Computed values

Crystal, Symmetry, lab value, Functional, Remark, Mean atomic volume [A^3/atom]
AgAlTeSe, I212121, -, DFT-PBEsol, -, 27
Pb3TeO4I2, "Amm2, #38", -, DFT-PBEsol, -, 22
Sn3K2Te5, "C2/m, #12", -, DFT-HSE06, -, 38
CaMgO2, "Pmmn, #59", -, PET-OMAD-S+D3(BJ) (machine-learned potential), -, 11
GaInP2, "Cm, #8", -, r2SCAN+rVV10, -, 23
Cu2HgSnS2Se2, P1, -, DFT-r2SCAN, -, 23
uranium dibismuthide, "P4/nmm, #129", volume 29.33 Å³/atom (diffraction), DFT-r2SCAN, not the ground state, 31
MoZrN, "P4/nmm, #129", -, PET-OMAD-S (machine-learned potential), -, 13